Formula, Symmetry, Case, Method, Remark, Result, experiment
Y5Sc4Rh4, I4/m, "(101) surface, 7.8 Å film", r²SCAN, -, surface energy 1.1 J m-2, -
SrY2Ni4Ga2, C2/m, -, HSE, -, density of states N(E) averaged over approximately E_F ± 0.4 eV 0.481 states/eV per atom, -
inverse perovskite Ca3SnO, -, "lanthanum atom occupying a calcium lattice site, 1/21 substitution", r2SCAN+D3(BJ)-ATM, -, theoretical HOMO-LUMO energy gap ΔE_HL 0.000 eV, -
In5N3As2, R-3m, "(11-20) surface, 6.9 Å film", HSE12s, -, theoretical band-gap energy 0.0 eV, -
Hf2Nb2CN2(010) slab, Imm2, 11.1 Å thick layer, HSE, doubtful: it includes the strain energy of another functional's geometry, surface energy 1.8 J m-2, -
silver aluminum telluride, I-42d, -, HSE, -, lattice parameter a 6.387 Å; c-axis lattice parameter 12.09 Å, "a = 6.308, c = 11.854 Å (chalcopyrite)"
LaAuInGa2(100) slab, Imm2, 6.5 Å thick layer, r²SCAN, -, average distance from each atom to its closest neighbor 2.782 Å; extent of the slab's atomic coordinates along the surface normal 4.931 Å; closest atom–atom distance 2.514 Å, -
W2Ru5Cu, Amm2, -, HSE, -, theoretical band-gap energy 0.0 eV, -
RuNi2Cu, R3m, -, GGA-PBEsol, -, B_0 233 GPa, -
V3WAl2C2(11-20) slab, P3m1, 4.4 Å thick layer, HSE, -, work function Φ 4.0 eV, -
Ag2Cu3(100) slab, P4/mmm, 9.8 Å thick layer, r²SCAN, -, average distance from each atom to its closest neighbor 2.527 Å; extent of the slab's atomic coordinates along the surface normal 8.540 Å; closest atom–atom distance 2.436 Å, -
ordered Ti3Te0.5Se0.5, Pm-3, -, optB88-vdW, -, formation energy per atom -0.3 eV/atom, -
Mg3BN3, P63/m, "(0001) surface, 8.9 Å film", GGA-PBEsol, -, surface energy 0.8 J m-2, -
UPdIn, P31m, "neutral indium-site vacancy, 27-atom supercell, referenced to the pure elements", PET-OMat-S (machine-learned potential), -, formation energy 1.8 eV, -
RbAgZnS2, Cmme, -, optB88-vdW, -, theoretical maximum bandgap in the neighbourhood of the Fermi energy 1.962 eV; theoretical HOMO-LUMO energy gap ΔE_HL 1.962 eV, "RbAgZnS2 (alloy, I4/mmm): band gap 2.05 eV (UV-vis diffuse reflectance)"
SrTaNO2, I4cm, -, MS-B86bl, -, formation energy per atom -2.2 eV/atom, -
Rb2PBr5(100) slab, I4mm, 15.4 Å thick layer, mBEEF, doubtful: it includes the strain energy of another functional's geometry, surface energy 0.1 J m-2, -
CaMg2Cu4, I4/mcm, "(101) surface, 11.1 Å film", HISS, -, density of states N(E) averaged over approximately E_F ± 0.2 eV 0.319 states/eV per atom, -
Sr2PtZn7, C222, "nickel atom occupying a zinc lattice site (site 4 of 5), 1/21 substitution", MACE-MPA-0 (machine-learned potential), doubtful: it relaxed to a cell whose proportions differ from the given one's by over 8%, substitutional energy 0.0 eV, -
AgSnCrSe3, Cmcm, -, vdW-DF2, -, density of states N(E) averaged over approximately E_F ± 0.4 eV 0.261 states/eV per atom; spin polarization near the Fermi level 73.64 %; maximum atom-resolved spin moment 2.894 μB, -
VSe2, -, "Cl substituting for Se in a sheet, 1 in 24", HSE, -, theoretical maximum bandgap in the neighbourhood of the Fermi energy 0.564 eV; theoretical HOMO-LUMO energy gap ΔE_HL 0.564 eV; total magnetization of the cell 13 μB; maximum atom-resolved spin moment 1.472 μB, -
CsRbMgSn, Amm2, "antimony atom occupying a tin lattice site (site 1 of 2), 1/8 substitution", HSE, doubtful, total magnetization of the cell 1 μB, -
Mg2PbS3, P-3m1, -, r²SCAN, -, effective mass of electrons 0.42 mₑ, -
AuIn2, Fm-3m, "Ni substituting for In, 1 in 16", r2SCAN+rVV10, doubtful, substitutional energy 1.6 eV, -